Simulation summary

Formula & Symmetry & Case & Method & Remark & Result & experiment \\
\hline
ordered AlSBr0.25Cl0.25I0.5 & P1, #1 & - & HSE06+D3 & - & density 2.816 g/cm³; mean distance to the nearest neighbour 2.283 Å; lattice constant a 7.496 Å; lattice constant b 7.484 Å; lattice constant c 7.917 Å; mean distance from the S site to its 3 nearest neighbours 2.305 Å & - \\
Rh3Cd2In & P4/mmm, #123 & - & SevenNet-0 (machine-learned potential) & - & bulk modulus 145 GPa & - \\
Sr3In2O5Te & P4/mmm, #123 & - & SevenNet-l3i5 (machine-learned potential) & - & formation energy -2.0 eV/atom & - \\
TaN & P-62m & +3% uniaxial strain along [1-100] & HSE12s & doubtful: the average over energy may be far from the value at the Fermi level itself, and can even change the other way & density of states within about 0.2 eV of the Fermi level 0.073 states/eV per atom & - \\
Rb2MgMnF6 & P4/mmm, #123 & +0.5% equibiaxial strain in (001) & MACE-MPA-0 (machine-learned potential) & not the ground state & volume 15 Å³/atom & - \\
monoclinic palladium diselenide & - & - & optPBE-vdW & - & volume 21 Å³/atom & PdSe2 (Pbca): volume 21.20 Å³/atom (diffraction) \\
C18H16N2O4 & P-1 & at 4.5 GPa & HISS & - & calculated smallest direct gap 3.575 eV; hole mass (harmonic mean over directions) 2.237 m_e & - \\
ordered Hf0.5Zr0.5O2 & P-4m2, #115 & +1.2% equibiaxial strain in (001) & HSE06@PBE & - & calculated smallest direct gap 6.169 eV & - \\
Cd3HfRh8 & P3m1, #156 & - & MACE-MPA-0 (machine-learned potential) & - & formation energy -0.2 eV/atom & - \\
FePt3Cd2 & P4/mmm, #123 & - & PBEsol & - & elastic constant C13 157.3 GPa; elastic constant C33 244.8 GPa; elastic constant C44 77.78 GPa; largest spin moment on one atom 3.050 μB; Poisson's ratio (Hill average) 0.344; longitudinal speed of sound in a polycrystal 4.164 km/s & - \\
CaAgAsS4 & I-4, #82 & - & PBEsol & - & volume 27 Å³/atom & - \\
Co2PdSe4 & P1, #1 & P1-type ordering & HSE06 & - & density of states within about 0.4 eV of the Fermi level 0.274 states/eV per atom & - \\
Ru5Co2Ni5 & C2/m, #12 & - & PBEsol & - & net magnetic moment 0.2 μB/atom & - \\
ordered ZnS0.25Se0.25Te0.5 & P-4m2, #115 & - & SCAN0 & - & calculated band gap 2.8 eV & - \\
Ti3Sn & Pm-3m, #221 & - & PET-OMat-S (machine-learned potential) & - & shear modulus (Hill average) 26.34 GPa; Young's modulus (Hill average) 72.31 GPa; elastic constant C11 101.7 GPa; elastic constant C12 90.90 GPa; elastic constant C44 64.16 GPa; Poisson's ratio (Hill average) 0.372 & - \\
LiYbTe2 & R-3m, #166 & - & r2SCAN & - & volume 28 Å³/atom & - \\
B19 TiPt & - & uniaxial [010] strain of +4.5% & r2SCAN & - & calculated band gap 0.0 eV & - \\
tetragonal lutetium pyrogermanate & - & - & vdW-DF-cx & doubtful: it includes the strain energy of another functional's geometry & formation energy -2.7 eV/atom & - \\
Li2HCl & R-3m, #166 & +1% equibiaxial strain in (0001) & HSE06@PBE & - & calculated smallest direct gap 5.074 eV & - \\
Al3GaGe4Se4 & C2/m & - & rVV10 & - & formation energy -0.5 eV/atom & - \\
Nb2O5 (niobium pentoxide) & Pbam, #55 & - & r2SCAN & - & calculated band gap 3.0 eV & Nb2O5 (amorphous): band gap 3.4 eV \\
α-TiAu & - & uniaxial [001] strain of +1.6% & r²SCAN-L & - & density of states within about 0.2 eV of the Fermi level 0.515 states/eV per atom; mean Fermi velocity 4.061 10⁵ m/s; energy relative to the unstrained cell 0.905 meV/atom; uniaxial stress, positive in tension 1.151 GPa & - \\
ordered Sn2CTe0.5Se0.5 & P-6m2, #187 & under an applied pressure of 6 GPa & r2SCAN & - & lattice constant a 3.659 Å; lattice constant c 13.17 Å; density 7.672 g/cm³; mean distance to the nearest neighbour 2.577 Å; shortest distance from C to its first shell of neighbours 2.457 Å; longest distance from C to its first shell of neighbours 2.457 Å & - \\
Nb2IrGa3 & R-3m, #166 & - & HSE06 & - & density of states within about 0.2 eV of the Fermi level 0.450 states/eV per atom & - \\
Fe4CoAl2 & R-3m, #166 & - & PBEsol & - & density 7.118 g/cm³; mean distance to the nearest neighbour 2.391 Å; lattice constant a 3.962 Å; lattice constant c 17.31 Å; mean distance from the Al site to its 14 nearest neighbours 2.615 Å & - \\
Sc3FeGa3Ge2 & P-62m, #189 & - & SevenNet-l3i5 (machine-learned potential) & - & shear modulus (Hill average) 34.74 GPa; Young's modulus (Hill average) 93.24 GPa; elastic constant C11 127.8 GPa; elastic constant C12 73.41 GPa; elastic constant C13 81.32 GPa; elastic constant C33 167.3 GPa & - \\
Ruddlesden-Popper Ba2ZrO4 & I4/mmm & +4.5% shear strain between [001] and [100] & vdW-DF2 & - & calculated smallest direct gap 3.288 eV & - \\
Ag3AuIn5Sn3 & Cm, #8 & - & r2SCAN & - & density of states within about 0.4 eV of the Fermi level 0.348 states/eV per atom & - \\
C10H8As3O6Ta & C2 & - & r²SCAN+D3(BJ) & - & formation energy -0.2 eV/atom & - \\
CsRb2Ag3As2 & R-3m, #166 & - & PBEsol & - & volume 30 Å³/atom & - \\
NbNi2 & I4/mmm & - & MS-PBEl & - & volume 13 Å³/atom & - \\
Nb3W2 & I4/mmm, #139 & - & PBEsol & - & elastic constant C33 365.2 GPa; elastic constant C44 55.77 GPa; Poisson's ratio (Hill average) 0.361; longitudinal speed of sound in a polycrystal 5.044 km/s; transverse speed of sound in a polycrystal 2.350 km/s; elastic Debye temperature 308.4 K & - \\